Simulation summary

Zn2RuZr2 [I4/mmm] | r²SCAN+D3(BJ) | calculated VBM–CBM gap 0.0 eV
B8 AlAs, ε_biax = +2.4% in the (0001) plane | SCAN | calculated VBM–CBM gap 0.0 eV; vs measured: unstrained AlAs (phase not stated): band gap 2.22 eV (77 K, indirect)
Sc2Ru3Sn [C2/m] | HISS | calculated VBM–CBM gap 0.0 eV
Ga2Ca3As4 [C2/c] | GW (G0W0@r²SCAN) | calculated VBM–CBM gap 1.4 eV
RhZnScO4 [Imma], +1.5% biaxial (100) strain at constant perpendicular cell length | DFT-r2SCAN | calculated VBM–CBM gap 1.1 eV
PbMg2S3 [P-3m1] | DFT-HSE06 | calculated VBM–CBM gap 1.8 eV
Ag3IrSc4 [P4/mmm] | DFT-PBEsol | calculated VBM–CBM gap 0.0 eV
Mo3S4Se2 [P3m1], in the Zr3S4Se2 lattice | HISS | calculated VBM–CBM gap 0.0 eV
AlLu [Pm-3m], uniaxial strain ∥ [001]: +1.6% | DFT-r2SCAN | calculated VBM–CBM gap 0.0 eV
Al2MgS4 [R-3m] | evGW0@r²SCAN | calculated VBM–CBM gap 3.8 eV; vs measured: Al2MgS4 (Pnma): band gap 4.33 eV (single crystal, 13 K, optical absorption)
Ir2TaNb5 [P-4m2] | LAK | calculated VBM–CBM gap 0.0 eV
Mg3N2 [P6_3/mmc], ε_biax = -0.75% in the (0001) plane | HSE12 | calculated VBM–CBM gap 3.0 eV; vs measured: unstrained Mg3N2 (anti-bixbyite, Ia-3): band gap 2.8 eV